First-principles data

RuFeS4 (P2/m)
functional: MACE-MPA-0 (machine-learned potential)
modulus of rigidity (Hill average): 97.49 GPa
E_VRH: 246.5 GPa
Voigt-Reuss-Hill Poisson ratio ν_VRH: 0.264
polycrystalline longitudinal sound velocity: 7.531 km s⁻¹
polycrystalline shear wave velocity: 4.264 km s⁻¹
Debye temperature from elastic wave velocities: 576.0 K

CoNi2Fe (I-4m2, tetragonal)
functional: EAM (force field)
modulus of rigidity (Hill average): 63.11 GPa
E_VRH: 167.4 GPa
C11: 199.2 GPa
C12: 137.6 GPa
C13: 144.6 GPa
C33: 190.6 GPa

wurtzite HgTe, on the lattice of CdTe
functional: PBE
modulus of rigidity (Hill average): 12.58 GPa
E_VRH: 33.90 GPa
C11: 54.99 GPa
C12: 31.47 GPa
C13: 23.69 GPa
C33: 65.29 GPa
lab value: unstrained HgTe (F-43m): shear modulus 14.7 GPa, Young's modulus 39.4 GPa (290 K, Hill average from single-crystal stiffnesses)

Pb3HfZrSnO9 (P3m1, trigonal)
functional: MACE-MPA-0 (machine-learned potential)
modulus of rigidity (Hill average): 58.58 GPa
E_VRH: 151.8 GPa
C11: 225.9 GPa
C12: 91.47 GPa
C13: 73.73 GPa
C33: 190.3 GPa

FeCo3PtNi3 (P4mm, tetragonal)
functional: PET-OMat-S (machine-learned potential)
modulus of rigidity (Hill average): 90.57 GPa
E_VRH: 228.0 GPa
C11: 229.7 GPa
C12: 122.2 GPa
C13: 122.1 GPa
C33: 224.7 GPa

ordered CdSe0.25Te0.75 (P-4m2, tetragonal), on the lattice of Hg4SeTe3
functional: MACE-MPA-0 (machine-learned potential)
modulus of rigidity (Hill average): 12.26 GPa
E_VRH: 32.65 GPa
C11: 52.54 GPa
C12: 16.22 GPa
C13: 27.50 GPa
C33: 42.90 GPa

K3VBi2O9 (P4/mmm, tetragonal)
functional: PET-OMat-S (machine-learned potential)
modulus of rigidity (Hill average): 67.88 GPa
E_VRH: 155.5 GPa
C11: 215.8 GPa
C12: 38.09 GPa
C13: 1.72 GPa
C33: 158.1 GPa

K2SbNbO6 (Fm-3m, cubic)
functional: MACE-MPA-0 (machine-learned potential)
modulus of rigidity (Hill average): 108.7 GPa
E_VRH: 262.3 GPa
C11: 327.1 GPa
C12: 59.76 GPa
C44: 94.67 GPa
Voigt-Reuss-Hill Poisson ratio ν_VRH: 0.206